zinc telluride (ZnTe), +1% strain applied along the [111] axis by DFT-PBEsol => volume per atom 28.0 Å³/atom; vs lab value: unstrained ZnTe (F-43m): volume = 28.08 Å³/atom (diffraction)
α-Ti [P63/mmc] by DFT-PBE => volume per atom 17.3 Å³/atom; vs lab value: volume = 17.66 Å³/atom (diffraction)
GaInN₂ [R3m], +1% strain applied along the [0001] axis by PBE+D3 => volume per atom 13.9 Å³/atom
L12 scandium trialuminide, at 5 gigapascals by DFT-r2SCAN => volume per atom 16.3 Å³/atom
B1 strontium sulphide by DFT-PBEsol => volume per atom 26.6 Å³/atom; vs lab value: volume = 27.27 Å³/atom (diffraction)
B1 tantalum monocarbide, at 5 gigapascals by DFT-PBEsol => volume per atom 10.8 Å³/atom; vs lab value: TaC (Fm-3m) at ambient pressure: volume = 11.04 Å³/atom (diffraction)
tetragonal diplatinum silicide, at 8 gigapascals by DFT-PBE => volume per atom 15.2 Å³/atom; vs lab value: Pt2Si (I4/mmm) at ambient pressure: volume = 15.49 Å³/atom (diffraction)
GaAlN2 [P3m1] by DFT (LDA) => volume per atom 10.7 Å³/atom
AlH3 [R-3c], at 10 GPa by DFT-PBEsol => volume per atom 6.7 Å³/atom; vs lab value: AlH3 (Pnnm) at ambient pressure: volume = 9.52 Å³/atom (293 K, diffraction)
Li₂NaSb [Fm3̄m] by LAK => volume per atom 19.9 Å³/atom
rock-salt BaSe [Fm-3m], at 2 GPa by TPSS => volume per atom 35.0 Å³/atom; vs lab value: BaSe (Fm-3m) at ambient pressure: volume = 35.94 Å³/atom (diffraction)
calcium carbodiimide (CaCN₂) [R3̄m], -0.8% biaxial strain parallel to (0001) by DFT-PBE => volume per atom 14.7 Å³/atom; vs lab value: unstrained CaCN2 (R-3m): volume = 14.54 Å³/atom (diffraction)
antifluorite dipotassium telluride by DFT-PBEsol => volume per atom 43.9 Å³/atom; vs lab value: volume = 45.15 Å³/atom (diffraction)
CsCl-type ruthenium monoaluminide by AM05 => volume per atom 13.2 Å³/atom; vs lab value: volume = 13.39 Å³/atom (diffraction)
fluorite-type barium dichloride by DFT (LDA) => volume per atom 30.1 Å³/atom; vs lab value: volume = 32.95 Å³/atom (diffraction)
hexagonal niobium diboride, +1% strain applied along the [112̄0] axis by PET-MAD-S 1.6 (machine-learned potential) => volume per atom 9.4 Å³/atom
B19 MoIr [Pmma] by vdW-DF => volume per atom 15.4 Å³/atom; vs lab value: volume = 14.64 Å³/atom (diffraction)
AuCu3-type In₃Y [Pm3̄m] by DFT-r2SCAN => volume per atom 24.6 Å³/atom; vs lab value: volume = 24.33 Å³/atom (diffraction)
NaAs₃ [R3̄m] by DFT-PBEsol => volume per atom 33.1 Å³/atom
rutile stannic oxide [P4₂/mnm], -1% biaxial strain parallel to (001) by PBEsol+D3 => volume per atom 12.3 Å³/atom; vs lab value: unstrained SnO2 (P42/mnm): volume = 11.91 Å³/atom (diffraction)
zinc-blende aluminium phosphide by GFN1-xTB (tight binding) => volume per atom 21.5 Å³/atom
V₂W [Fd3̄m] by DFT-PBE => volume per atom 14.2 Å³/atom
cubic tripotassium bismuthide by r²SCAN+D3(BJ) => volume per atom 38.2 Å³/atom; vs lab value: K3Bi (P63/mmc): volume = 45.17 Å³/atom (diffraction)
rock-salt sodium fluoride by r²SCAN+D3(BJ) => volume per atom 12.0 Å³/atom; vs lab value: volume = 12.49 Å³/atom (341 K, diffraction)
Al₅Pt [P4/mmm] by SevenNet-l3i5 (machine-learned potential) => volume per atom 15.8 Å³/atom
B₂NAs [P4̄m2] by DFT-PBEsol => volume per atom 9.5 Å³/atom
rock-salt lithium chloride [Fm3̄m] by DFT-PBEsol => volume per atom 16.2 Å³/atom; vs lab value: volume = 17.00 Å³/atom (diffraction)
Ge₂SiC [P4̄m2], -1% strain applied along the [001] axis by DFT-r2SCAN => volume per atom 16.3 Å³/atom
Pd₂HfSi₂ [I4/mmm] by PET-OMAD-S (machine-learned potential) => volume per atom 15.3 Å³/atom
SnMgO₂ [R3m] by DFT (LDA) => volume per atom 14.7 Å³/atom
SnNaSi [P4/nmm] by PET-MAD-S 1.6 (machine-learned potential) => volume per atom 26.1 Å³/atom
pyrite-type NiAs2 [Pa-3] by PET-OMAD-S (machine-learned potential) => volume per atom 15.6 Å³/atom; vs lab value: volume = 16.01 Å³/atom (diffraction)